Computed values

Compound, Symmetry, System, Method, Calculated electronic band gap [eV], experimental value
Sc5PBi2As2, "Imm2, No. 44", -, PBEsol, 0.0, -
rhombohedral CrCl3, -, -, HSE06, 3.6, "optical gap = 1.76 eV (single crystal, low-temperature absorbance)"
Ir2S3, Pbcn, "(010) surface, 9.0 Å film", HSE06, 0.6, -
FrScSe2(11-20) slab, "P6_3/mmc, No. 194", 8.0 Å film, N12-SX, 2.8, -
CsLiCu2Br4(001) slab, "I222, No. 23", 13.5 Å film, HSE06, 3.9, -
MgTiTa(110) slab, "P4/nmm, No. 129", 6.9 Å film, HSEsol, 0.0, -
Rb2InBiBr5Cl, "P1, No. 1", -, SOGGA11-X, 3.9, -
TiIr4Al5(110) slab, "P4/mmm, No. 123", 4.2 Å film, PBEsol, 0.0, -